HSE06 gives Mg5Pd4Ni(101) (space group No. 123) (11.8 Å slab) a calculated band gap of 0.0 eV. PBEsol+DMFT gives Hf2Ni2Zn3(100) (space group No. 12) (4.1 Å slab) a calculated band gap of 0.0 eV. HSE06 gives the (100) surface of Ba4As2O (space group I4mm) (12.6 Å film) a calculated band gap of 0.3 eV. HISS predicts that Fe8Si(101) (space group No. 139) (9.3 Å slab) has a calculated band gap of 0.0 eV. PBEsol+DMFT gives LaRhNiGa2 (space group No. 129) a calculated band gap of 0.0 eV. mTASK gives a 2D slab of Ge2AlTaO6 (space group No. 146) (1L) a calculated band gap of 3.9 eV. r²SCAN gives Ag3SF2 (space group No. 71) a calculated band gap of 0.0 eV. HSE06 predicts that the (100) surface of CdHg2Zn2Se5 (space group I-4m2) (8.3 Å film) has a calculated band gap of 1.7 eV. PBEsol+DMFT predicts that Mn2FeGeN (space group No. 140) has a calculated band gap of 0.0 eV. HSE06 predicts that Ru3Co2 (space group No. 164) has a calculated band gap of 0.0 eV. PBEsol predicts that MnNi3Ga2 (space group No. 164) has a calculated band gap of 0.0 eV. optB88-vdW predicts that the (010) surface of GeSiC (space group Cm) (5.0 Å film) has a calculated band gap of 0.0 eV. PBEsol predicts that EuIn4(100) (space group No. 12) (11.1 Å slab) has a calculated band gap of 0.0 eV. HSE06 predicts that Hf5ScRu4Ni2 (space group No. 139) has a calculated band gap of 0.0 eV. HSE06 gives Ti4Zn2AlGa5 (space group No. 8) a calculated band gap of 0.0 eV. PBEsol+SOC predicts that the (11-20) surface of TiCo2P2 (space group P-3m1) (3.6 Å film) has a calculated band gap of 0.0 eV. HSE06 gives Pb2SeTe (space group R3m) a calculated band gap of 1.4 eV. Experimentally, PbSe0.5Te0.5 (alloy, Fm-3m) has a band gap of 0.3 eV (300 K, optical gap). PBEsol+DMFT predicts that MnAu2Ag(100) (space group No. 119) (6.0 Å slab) has a calculated band gap of 0.0 eV. HSE06 gives NbRuCu(110) (space group No. 107) (11.4 Å slab) a calculated band gap of 0.0 eV. PBEsol+DMFT predicts that a (110) film of CrIr4 (about 8 Å thick ({210} on the underlying cubic axes), with Ni for the outermost Ir) has a calculated band gap of 0.0 eV. HSE06 gives RuCoNiAl (space group No. 119) a calculated band gap of 0.0 eV. HSE12 predicts that the (100) surface of Na3GaI4 (space group I4/mmm) (6.4 Å film) has a calculated band gap of 3.8 eV. PBEsol gives SiGe(001) (space group No. 12) (20.1-Å-thick slab passivated with hydrogen) (remark: doubtful: the cell's symmetry or starting geometry may have kept it from a lower structure) a calculated band gap of 0.7 eV. Measurements on Si0.5Ge0.5 (alloy, amorphous) find an optical gap of 1.43 eV (film, hydrogenated a-Si,Ge:H, about 50 at.% Ge, magnetron sputtered, Tauc plot). r²SCAN predicts that AgZnTe2(110) (space group No. 122) (6.6 Å slab) has a calculated band gap of 0.0 eV.